Simulation summary

## PuP [Fm3̄m, #225]
r2SCAN meta-GGA results
volume: 23.2 Å³/atom
experiment: volume 22.71 Å³/atom (diffraction)

## NiPt₂Y₃ [P2₁/m, #11]
r2SCAN meta-GGA results
shortest distance between two atoms: 2.691 Å

## Ni₈TiHf [P4/m, #83]
r2SCAN meta-GGA results
transverse speed of sound in a polycrystal: 2.557 km/s
elastic Debye temperature: 376.4 K

## CoPt4Zn [P4/mmm]
TASK results
density of states within about 0.2 eV of the Fermi level: 0.562 states/eV per atom
spin polarisation near the Fermi level: -44.11 %
largest spin moment on one atom: 2.295 μB

## SnWV [I4/mmm, #139]
vdW-DF3-opt1 results
density of states within about 0.2 eV of the Fermi level: 0.971 states/eV per atom

## Ba2CdTeO6 [Fm-3m], (110) surface, 8.8 Å film
HISS+SOC results
electron affinity: 4.00 eV

## Sb₂Te₂Se₃ [C2/m, #12]
rev-vdW-DF2 results
bulk modulus: 16 GPa

## MoRh₂O₆ [P4₂/mnm, #136], (001) face, film thickness 18.0 Å
HISS results
remark: doubtful
electron affinity: 3.37 eV

## Ga₂Ni₂LaMg [P3̄m1, #164], (112̄0) face, film thickness 8.4 Å
DFT-LDA results
density of states within about 0.2 eV of the Fermi level: 0.776 states/eV per atom

## InPdCa [P31m, #157], platinum substitutional on palladium (Pt_Pd) (next to 3 Ca and 6 In), substituted fraction x = 1/9
HSE06 hybrid DFT results
density of states within about 0.4 eV of the Fermi level: 0.403 states/eV per atom

## Ni₂PtSi₄ [R3̄m, #166], (112̄0) face, film thickness 7.3 Å
SCAN+rVV10 results
remark: doubtful: it includes the strain energy of another functional's geometry
surface energy: 1.97 J/m2

## Zn₂BaSb₂ [I4/mmm, #139], tellurium substitutional on antimony (Te_Sb), substituted fraction x = 1/10
BEEF-vdW results
remark: doubtful: it includes the strain energy of another functional's geometry
substitution energy: -0.46 eV